Simulation summary

Calculations on α-Ce₃Al with r²SCAN yield a longitudinal sound speed of 3.10 km s⁻¹, a transverse acoustic velocity of 1.80 km s⁻¹ and a Debye characteristic temperature of 197 K.
Calculations on Ba2YCu3O7 (Pmmm) with revTPSS yield a longitudinal sound speed of 5.72 km s⁻¹, a transverse acoustic velocity of 3.13 km s⁻¹ and a Debye characteristic temperature of 436 K. When it is measured, the longitudinal speed of sound is 4.2 km/s (ceramic, 300 K), the transverse speed of sound is 2.6 km/s (ceramic, 300 K) and the Debye temperature is 383 K (calorimetric, from T^3 term at 6-12 K; oxygen-deficient, O7-δ).
With r²SCAN, we obtain for GdRh (#221) a longitudinal sound speed of 3.80 km s⁻¹, a transverse acoustic velocity of 1.76 km s⁻¹ and a Debye characteristic temperature of 216 K. In the lab, GdRh (Pm-3m) shows a Debye temperature of 198 K (CsCl type, polycrystal, calorimetric, heat pulse calorimetry).
Calculations on BaSn5 (P6/mmm) with BLYP yield a longitudinal sound speed of 2.54 km s⁻¹, a transverse acoustic velocity of 1.12 km s⁻¹ and a Debye characteristic temperature of 108 K. As measured, BaSn5 (P6/mmm) has a Debye temperature of 182 K (roughly, from the low-temperature heat capacity, on a single crystal).
Calculations on LaIn3 (Pm-3m) with GGA-PBEsol yield a longitudinal sound speed of 3.62 km s⁻¹, a transverse acoustic velocity of 2.03 km s⁻¹ and a Debye characteristic temperature of 227 K. In the lab, it shows a Debye temperature of 170 K (AuCu3 type, calorimetric, fit to heat capacity over 7-300 K).
With optB88-vdW, we obtain for GdAgGe (P-62m) a longitudinal sound speed of 4.03 km s⁻¹, a transverse acoustic velocity of 2.29 km s⁻¹ and a Debye characteristic temperature of 273 K.
Calculations on Er₃Al₅O₁₂ garnet with optB88-vdW yield a longitudinal sound speed of 7.20 km s⁻¹, a transverse acoustic velocity of 4.15 km s⁻¹ and a Debye characteristic temperature of 620 K. In experiments on Er3Al5O12 (Ia-3d), the Debye temperature is 630 K.
Calculations on zinc-blende GaAs (F-43m) with optB88-vdW yield a longitudinal sound speed of 4.75 km s⁻¹, a transverse acoustic velocity of 2.81 km s⁻¹ and a Debye characteristic temperature of 321 K. In experiments on GaAs (F-43m), the longitudinal speed of sound is 5.24 km/s, the transverse speed of sound is 3.35 km/s (300 K) and the Debye temperature is 344 K (0 K).
Calculations on β-pyrochlore KOs₂O₆ with RPBE yield a longitudinal sound speed of 6.02 km s⁻¹, a transverse acoustic velocity of 3.53 km s⁻¹ and a Debye characteristic temperature of 471 K. In the lab, it shows a Debye temperature of 280 K (β-pyrochlore).
Calculations on KF (Fm-3m) with rev-vdW-DF2 yield a longitudinal sound speed of 4.76 km s⁻¹, a transverse acoustic velocity of 2.69 km s⁻¹ and a Debye characteristic temperature of 328 K. Experimentally, it has a longitudinal speed of sound of 4.64 km/s (298 K), a transverse speed of sound of 2.587 km/s (298 K) and a Debye temperature of 336 K (calorimetric, low-temperature limit).
Calculations on CeNi₂Al₃ (#191) with AM05 yield a longitudinal sound speed of 6.17 km s⁻¹, a transverse acoustic velocity of 3.64 km s⁻¹ and a Debye characteristic temperature of 477 K.
With MS2, we obtain for β-SiC a longitudinal sound speed of 12.4 km s⁻¹, a transverse acoustic velocity of 7.87 km s⁻¹ and a Debye characteristic temperature of 1173 K. Measurements on it find a longitudinal speed of sound of 11.2 km/s (cubic) and a Debye temperature of 1200 K (3C). Measurements on SiC (phase not stated) find a transverse speed of sound of 7.27 km/s.
Calculations on Co2SiO4 (Pnma) with LDA yield a longitudinal sound speed of 6.82 km s⁻¹, a transverse acoustic velocity of 3.28 km s⁻¹ and a Debye characteristic temperature of 515 K. Experimentally, it has a longitudinal speed of sound of 7 km/s (300 K, isotropic average from elastic moduli), a transverse speed of sound of 3.621 km/s (300 K, isotropic average from elastic moduli) and a Debye temperature of 548 K (single crystal, from elastic constants, mean sound speed from measured single-crystal elastic constants).
With vdW-DF-cx, we obtain for pyrite FeS₂ (#205) a longitudinal sound speed of 8.46 km s⁻¹, a transverse acoustic velocity of 5.33 km s⁻¹ and a Debye characteristic temperature of 742 K. In the lab, it shows a longitudinal speed of sound of 8.021 km/s (pyrite), a transverse speed of sound of 5.05 km/s (pyrite) and a Debye temperature of 630 K (representative value).
Calculations on hexagonal close-packed Re with PBE+D3 yield a longitudinal sound speed of 5.47 km s⁻¹, a transverse acoustic velocity of 2.97 km s⁻¹ and a Debye characteristic temperature of 402 K. In experiments on it, the longitudinal speed of sound is 5.33 km/s (ultrasonic), the transverse speed of sound is 2.89 km/s (polycrystal) and the Debye temperature is 416 K (low temperature).
Calculations on half-Heusler LuPtBi with BLYP yield a longitudinal sound speed of 3.20 km s⁻¹, a transverse acoustic velocity of 1.65 km s⁻¹ and a Debye characteristic temperature of 185 K. Experiment gives it a Debye temperature of 190 K (cubic half-Heusler, calorimetric, specific heat).
Calculations on cubic CoSe₂ with vdW-DF3-opt2 yield a longitudinal sound speed of 5.21 km s⁻¹, a transverse acoustic velocity of 3.13 km s⁻¹ and a Debye characteristic temperature of 406 K. Experiment gives it a Debye temperature of 345 K (calorimetric, low-temperature specific heat).
Calculations on AuIn2 (Fm-3m) with rVV10 yield a longitudinal sound speed of 2.76 km s⁻¹, a transverse acoustic velocity of 1.28 km s⁻¹ and a Debye characteristic temperature of 145 K. In the lab, it shows a Debye temperature of 187 K (CaF2 type, calorimetric, from 1.4-4.2 K heat capacity, low-temperature calorimetry).
With r2SCAN+D4, we obtain for FeGa₃ (#136) a longitudinal sound speed of 5.61 km s⁻¹, a transverse acoustic velocity of 3.29 km s⁻¹ and a Debye characteristic temperature of 434 K. In experiments on FeGa3 (P42/mnm), the Debye temperature is 382 K (single crystal, calorimetric, T^3 term of heat capacity below 3 K).
Calculations on rhombohedral Bi₂Se₃ with GGA-PBE yield a longitudinal sound speed of 1.77 km s⁻¹, a transverse acoustic velocity of 1.06 km s⁻¹ and a Debye characteristic temperature of 69.3 K. Experiment gives it a Debye temperature of 182 K (calorimetric, low-temperature specific heat).
Calculations on NdAlGe (I41md) with vdW-DF3-opt2 yield a longitudinal sound speed of 5.04 km s⁻¹, a transverse acoustic velocity of 3.02 km s⁻¹ and a Debye characteristic temperature of 353 K.
Calculations on C15 HfZn₂ with revTPSS yield a longitudinal sound speed of 4.53 km s⁻¹, a transverse acoustic velocity of 2.55 km s⁻¹ and a Debye characteristic temperature of 337 K. Experimentally, it has a Debye temperature of 289 K (cubic Laves phase, MgCu2 type, polycrystal, calorimetric, at 0 K, zero field).
Calculations on chalcopyrite CuInSe2 (I-42d) with MS2 yield a longitudinal sound speed of 3.96 km s⁻¹, a transverse acoustic velocity of 1.97 km s⁻¹ and a Debye characteristic temperature of 224 K. In the lab, CuInSe2 (I-42d) shows a longitudinal speed of sound of 4.143 km/s (polycrystal, 295 K, ultrasonic pulse-echo), a transverse speed of sound of 2.1 km/s (diamond-like, literature experiment) and a Debye temperature of 221.9 K (chalcopyrite).
With r2SCAN+D3, we obtain for LaTi₂Al₂₀ (#227) a longitudinal sound speed of 7.60 km s⁻¹, a transverse acoustic velocity of 4.65 km s⁻¹ and a Debye characteristic temperature of 596 K.
Calculations on Fe₂As (#129) with r2SCAN+D4 yield a longitudinal sound speed of 4.53 km s⁻¹, a transverse acoustic velocity of 2.09 km s⁻¹ and a Debye characteristic temperature of 289 K. When it is measured, the Debye temperature is 296 K (polycrystal, calorimetric, low-temperature specific heat).
Calculations on rutile-type CrO₂ with MS2 yield a longitudinal sound speed of 9.21 km s⁻¹, a transverse acoustic velocity of 4.98 km s⁻¹ and a Debye characteristic temperature of 768 K.
With MS2, we obtain for Ce₃Pd₃Bi₄ (#220) a longitudinal sound speed of 3.65 km s⁻¹, a transverse acoustic velocity of 1.94 km s⁻¹ and a Debye characteristic temperature of 223 K.
Calculations on Ca3Al2Si3O12 (Ia-3d) with r²SCAN yield a longitudinal sound speed of 9.39 km s⁻¹, a transverse acoustic velocity of 5.51 km s⁻¹ and a Debye characteristic temperature of 833 K. Experimentally, it has a longitudinal speed of sound of 9.33 km/s (from the bulk and shear moduli), a transverse speed of sound of 5.453 km/s (grossular garnet, 300 K, isotropic average from elastic moduli) and a Debye temperature of 816 K (single crystal, from elastic constants, mean sound speed from measured single-crystal elastic constants).
Calculations on chlorargyrite (AgCl) with AM05 yield a longitudinal sound speed of 3.22 km s⁻¹, a transverse acoustic velocity of 1.12 km s⁻¹ and a Debye characteristic temperature of 138 K. In the lab, AgCl (Fm-3m) shows a longitudinal speed of sound of 3.114 km/s (rock salt, 295 K, Hill average of single-crystal elastic constants, ultrasonic pulse), a transverse speed of sound of 1.206 km/s (rock salt, 300 K, Hill average of single-crystal constants, ultrasonic pulse) and a Debye temperature of 180 K.
Calculations on CrSb2 (Pnnm) with GGA-PBEsol yield a longitudinal sound speed of 4.51 km s⁻¹, a transverse acoustic velocity of 2.63 km s⁻¹ and a Debye characteristic temperature of 308 K. In experiments on it, the Debye temperature is 290 K (marcasite/loellingite type, 90 K, calorimetric, maximum of the temperature-dependent Debye temperature).
With r2SCAN+D3, we obtain for EuZn₂P₂ (#164) a longitudinal sound speed of 4.85 km s⁻¹, a transverse acoustic velocity of 2.85 km s⁻¹ and a Debye characteristic temperature of 349 K.
With vdW-DF2, we obtain for RuIn₃ (#136) a longitudinal sound speed of 3.78 km s⁻¹, a transverse acoustic velocity of 2.16 km s⁻¹ and a Debye characteristic temperature of 241 K. Experimentally, it has a Debye temperature of 258 K (single crystal, calorimetric, specific heat).